When orthorhombic TiSnF8 (space group No. 65) is calculated with HSE06 hybrid DFT, the calculated band gap Eg is 5.95 eV.
When tetragonal KY2Ti2O5S2 (space group No. 123) is calculated with PBEsol+DMFT at 600 K, paramagnetic, the DMFT mass enhancement is 1.7, the Sommerfeld constant per formula unit calculated within DMFT is 29.9 mJ/(mol K²), the maximum DMFT instantaneous local moment √⟨m_z²⟩ is 1.26 μ_B, the DMFT long-time local moment along one axis in the paramagnetic state, maximum over sites is 0.3 μ_B and the Eg (DMFT, paramagnetic) is 0.0 eV.
When orthorhombic RbLiFe2O4 (space group No. 28) is calculated with r2SCAN meta-GGA, the calculated band gap Eg is 2.56 eV.
When hexagonal Li2IrSi3 (space group No. 194) is calculated with r2SCAN meta-GGA, the formation energy from the elements is -0.51 eV atom⁻¹.
When monoclinic NiV2O6 (space group No. 12) is calculated with r2SCAN+U, the average volume per atom is 11.0 Å3/atom. In experiments on NiV2O6 (P-1), the volume is 10.88 Å³/atom (diffraction).
We ran HSE06 hybrid DFT on orthorhombic K2NiSb2 (space group No. 63) and found that its calculated band gap Eg is 0.00 eV.
We ran r2SCAN meta-GGA on t-Fe3B (space group No. 82) and found that its highest magnetic moment on any atom is 2.65 μ_B, its net magnetization is 2.15 T, its magnitude of the spin polarization at the Fermi level is 33 % and its ferromagnetic stabilization energy relative to the lowest competing magnetic order is 127 meV per magnetic atom. Measurements on it find a saturation magnetisation of 1.61 T (tetragonal, 298 K).
We ran rev-vdW-DF2 on tetragonal LiBiO2 (space group No. 99) and found that its average volume per atom is 14.2 Å3/atom. As measured, LiBiO2 (Ibam) has a volume of 14.51 Å³/atom (diffraction).
We ran r2SCAN+rVV10 on monoclinic BaTh(PO4)2 (space group No. 15) and found that its shear modulus is 28 GPa and its tensile modulus is 75 GPa.
When orthorhombic LaCoSn2 (space group No. 63) is calculated with r2SCAN meta-GGA, the shear modulus is 35 GPa and the tensile modulus is 93 GPa.
We ran r2SCAN meta-GGA on trigonal SrU2O6 (space group No. 151) (spin-unpolarized) and found that its ρ_calc is 9.21 g/cm³, its cohesive energy (E_coh) is 6.73 eV atom⁻¹ and its electronic density of states at the Fermi level N(EF) is 1.352 per eV per atom.
We ran DFT (PBE) on orthorhombic TaTcSi (space group No. 62) and found that its ρ_calc is 11.17 g/cm³, its decomposition energy (negative if stable) is 105 meV/atom, its cohesive energy (E_coh) is 7.04 eV atom⁻¹ and its electronic density of states at the Fermi level N(EF) is 0.74 per eV per atom.
When VS (space group P63/mmc) is calculated with r2SCAN meta-GGA, the calculated band gap Eg is 1.20 eV.
When orthorhombic RbK3Pt2Te4 (space group No. 59) is calculated with r2SCAN+rVV10, the average volume per atom is 32.4 Å3/atom.
We ran DFT (PBE) on spinel ZnGa2O4 (space group No. 227) and found that its average volume per atom is 10.8 Å3/atom.
We ran r2SCAN meta-GGA on orthorhombic YNi4Si (space group No. 65) and found that its ρ_calc is 7.32 g/cm³, its decomposition energy (negative if stable) is -55 meV/atom, its cohesive energy (E_coh) is 5.15 eV atom⁻¹ and its electronic density of states at the Fermi level N(EF) is 0.59 per eV per atom.